DFT results

[MACE-MPA-0 (machine-learned potential)] AlIn3O6 [R3] (remark: without LO-TO splitting): highest-frequency Γ mode without LO–TO splitting = 607 1/cm
[PBEsol] YN [P63/mmc], started as NiAs type: calculated direct gap Eg,dir = 0.206 eV [experimental value: YN (Fm-3m): smallest direct gap 1.45 eV (powder, optical absorption edge)]
[PBEsol] Zr2InC MAX phase [P63/mmc], -2% uniaxial strain along [0001]: density of states within about 0.2 eV of the Fermi energy = 0.296 states/eV per atom, strain energy Es = 4.900 meV atom⁻¹, σ_uniaxial (tensile > 0) = -4.320 GPa
[PBEsol] NiAs-type CuSn [No. 194], under 9 GPa pressure: volume strain εV = -7.744 %